Experiment gives SrSO4 (Pnma) a refractive index of 1.63 (celestite, at 589 nm) and a size of the birefringence of 0.009 (celestite, single crystal, at 589 nm). HSEsol predicts that celestite (SrSO4) (remark: of the electrons alone, at long wavelengths) has a n of 1.63 and a birefringence Δn of 0.0105.
In experiments on Se (P3221), the refractive index is 3 (trigonal, middle principal value) and the size of the birefringence is 1.04 (trigonal). r2SCAN+rVV10 gives gray Se (remark: of the electrons alone, at long wavelengths) a n of 3.29 and a birefringence Δn of 0.757.
r2SCAN with independent particles and G0W0's gap, at 589 nm gives MgGa2S4 (C2/c) (at the r²SCAN equilibrium geometry) a n of 2.28 and a birefringence Δn of 0.0575.
HSEsol predicts that Ba5Nb4O15 (P-3m1) (remark: of the electrons alone, at long wavelengths) has a n of 2.11 and a birefringence Δn of 0.117.
Experiment gives CsBr (Pm-3m) a refractive index of 1.667 (at 5000 nm). DFT (PBEsol) predicts that CsCl-type CsBr (remark: of the electrons alone, at long wavelengths) has a n of 1.79 and a birefringence Δn of 0.000.
r2SCAN+rVV10 with independent particles and G0W0's gap gives InI (Cmcm) (based on the r²SCAN-rVV10 crystal structure) (remark: at long wavelengths) a n of 2.85 and a birefringence Δn of 0.201.
Experiment gives BP (F-43m) a refractive index of 3.1 (zincblende, 300 K). DFT (r2SCAN) gives c-BP (based on the r²SCAN-rVV10 crystal structure) (remark: of the electrons alone, at long wavelengths) a n of 2.96 and a birefringence Δn of 0.000.
r2SCAN+U with independent particles and G0W0's gap, at long wavelengths gives cubic spinel CdCr2O4 (r2SCAN+U relaxed structure) a n of 2.15 and a birefringence Δn of 0.000.
revPBE predicts that BiMg2VO6 (Pnma) (remark: of the electrons alone, at long wavelengths) has a n of 1.96 and a birefringence Δn of 0.180.
Experiment gives BeO (P63mc) a refractive index of 1.71 (average index) and a size of the birefringence of 0.015 (bromellite, at 589 nm). r2SCAN with independent particles and G0W0's gap, at long wavelengths predicts that wurtzite BeO (P63mc) (on the r2SCAN structure) has a n of 1.63 and a birefringence Δn of 0.0114.
B3LYP predicts that Bi2ZnB2O7 (Pba2) (remark: of the electrons alone, at long wavelengths) has a n of 2.00 and a birefringence Δn of 0.0726.
In the lab, ZnO (P63mc) shows a refractive index of 2.004 (hexagonal, 293 K) and a size of the birefringence of 0.016 (hexagonal, at 589 nm). r2SCAN with independent particles and HSE06's gap, at 589 nm gives ZnO (at the r²SCAN equilibrium geometry) a n of 2.05 and a birefringence Δn of 0.00421.
hybrid DFT (HSE06) predicts that CaTa2O6 (Pnma) (remark: of the electrons alone, at long wavelengths) has a n of 2.06 and a birefringence Δn of 0.153.
revPBE predicts that Sr2YTaO6 (P21/c) (remark: of the electrons alone, at long wavelengths) has a n of 2.08 and a birefringence Δn of 0.0104.
As measured, MnF2 (P42/mnm) has a refractive index of 1.476 (rutile, single crystal) and a size of the birefringence of 0.029 (at 632 nm). DFT (PBEsol) gives rutile MnF2 (r2SCAN+U relaxed structure) (remark: on the structure from r²SCAN+U, of the electrons alone, at long wavelengths) a n of 1.72 and a birefringence Δn of 0.00368.
BLYP gives BaCuB2O5 (C2) (remark: of the electrons alone, at long wavelengths) a n of 1.97 and a birefringence Δn of 0.553.